| crystal | symmetry | theory | remark | calculated band gap E_g [eV] | lab value |
|---|---|---|---|---|---|
| Ba4Hf3O10 | I4/mmm, tetragonal | r2SCAN | - | 4.16 | - |
| Na3GeTe3 | C2/c | DD-RSH-CAM with spin-orbit coupling | - | 2.29 | - |
| Zn4BeS5 | I-4, tetragonal | HSE06 | - | 3.87 | - |
| Cu2TiSe3 | C2/m | HSE06 | - | 0.78 | - |
| Rb2PtTe2 | Immm, orthorhombic | HSE06 | - | 1.70 | - |
| Y3GaO6 | Cmc21, orthorhombic | HSE06 | - | 5.42 | band gap 5.49 eV (powder, UV-visible absorption) |
| SrFeIrO6 | P312, trigonal | HSE06 | - | 1.38 | - |
| Na5TbMo4O16 | I41/a, tetragonal | HSE06 | 4f levels left out | 5.39 | - |
| Sr2Fe2O5 | Fmmm, orthorhombic | HSE06 | - | 3.13 | Sr2Fe2O5 (Ima2): band gap 2.0 eV (film, optical transmission edge) |
| Sr3Ga2O6 | C2/m, monoclinic | DD-r2SCANH with spin-orbit coupling | - | 6.12 | - |
| InGa7Se20 | Cm | G0W0 with spin-orbit coupling | - | 1.79 | - |
| K2Te (potassium telluride) | Fm-3m, cubic | r2SCAN+rVV10 | - | 2.54 | - |
| Sr6CdZr(BO3)6 | R-3, rhombohedral | DD-r2SCANH with spin-orbit coupling | - | 7.68 | - |
| bridgmanite (MgSiO3) | Pnma | HSE06 | - | 7.95 | MgSiO3 (enstatite, Pbca): band gap 8.8 eV (300 K, normal-incidence specular reflectance) |
| alumotantite (aluminium tantalate) | - | G0W0 with spin-orbit coupling | - | 5.51 | - |
| AgGa2AsSe2 | I-4m2 | HSE06 | - | 0.87 | - |
| Ag16InB15Se32 | I-4 | r2SCANh | - | 2.47 | - |
| YAlSe3 | Pm, monoclinic | HSE06 | - | 2.43 | - |
| CdAlSbTe | Pmn21, orthorhombic | an optimally tuned hybrid with spin-orbit coupling | - | 1.87 | - |
| Pb2HfTiO6 | I4mm, tetragonal | HSE06 | - | 3.43 | - |
| CuC2N3 (copper(I) dicyanamide) | Cmcm, orthorhombic | HSE06 | - | 3.40 | - |
| Ca5Ga2Bi6 | Pbam | r2SCAN+rVV10 | - | 0.00 | - |
| Mg2Al2Se4S | P3m1 | HSE06 | - | 2.23 | - |
| ZnTaO4 | P-1, triclinic | r2SCAN+rVV10 | - | 3.14 | - |
| PbSbO2I | Cmcm, orthorhombic | HSE06+D3 | - | 2.40 | PbSbO2I (alloy, I4/mmm): band gap 2.48 eV (UV/Vis diffuse reflectance) |
| Ca2AsO3N | Pnma, orthorhombic | HSE06 | - | 4.33 | - |
| Cd2Ru2O7 | Fd-3m | HSE06 | - | 1.49 | - |
| Na2Ba6Nb2O9(PO4)2 | P-3m1, trigonal | HSE06 | - | 4.68 | - |
| SnBr2 (stannous bromide) | Pnma, orthorhombic | HSE06 | - | 3.14 | band gap 3.5 eV (single crystal, 300 K, optical absorption) |
| Cd2SiO4 | R-3 | HSE06 | - | 3.40 | - |
| Mg2CdZnS4 | I-42m | HSE06 | - | 3.50 | - |
| Sr8Cu15InO16 | C2/m, monoclinic | HSE06 | - | 1.89 | - |